- PtCu3Zn (C2/m): DFT-r2SCAN ρλ figure of merit along the worst transport axis 10.4 ×10⁻¹⁶ Ω m²
- Ca4 H2 O5 (P$\bar{3}$m1): r2SCAN+rVV10 basal-plane hole effective mass 1.7 mₑ, m$_{h}$* along c 38 mₑ
- MgMnPdAu (F-43m): DFT-r2SCAN shear modulus μ 36.0 GPa, modulus of elasticity 97.7 GPa, ν 0.36, density ρ 9.86 g/cm3, inverse volume compressibility 114 GPa, universal anisotropy factor A$_{U}$ 4.9
- Au1 Fe1 V1 (I4mm): DFT-r2SCAN magnitude of m$_{s}$(V) with SOC 1.76 μ_B, magnitude of m$_{s}$(Fe) with SOC 2.89 μ_B, spin contribution to the total magnetic moment with SOC 0.74 μB per formula unit
- Al4 Ca2 Cu3 Pt1 (P$\bar{4}$m2): DFT-r2SCAN absorption cross section per particle volume (C$_{abs}$/V) for a small sphere immersed in water, 400 to 700 nm 30 μm²/μm³, absorption cross section per particle volume (C$_{abs}$/V) for a small sphere immersed in water, 700 to 1350 nm 3.4 μm²/μm³
- vanadium dioxide (VO$_{2}$) (Cc): r2SCAN+U average volume per atom 11 A^3/atom; vs lab value: VO2 (P21/c): volume = 9.84 Å³/atom (diffraction)
- Rb4NpPu3O12 (Immm): DFT-r2SCAN effective hole mass parallel to a 1.8 mₑ, b-axis hole effective mass 5.8 mₑ, m$_{h}$* along c 26 mₑ
- LaMgCu4Al2 (R-3m): DFT-r2SCAN position of the reflectivity dip 440 nm, reflectance at the local minimum of the reflection spectrum 46 %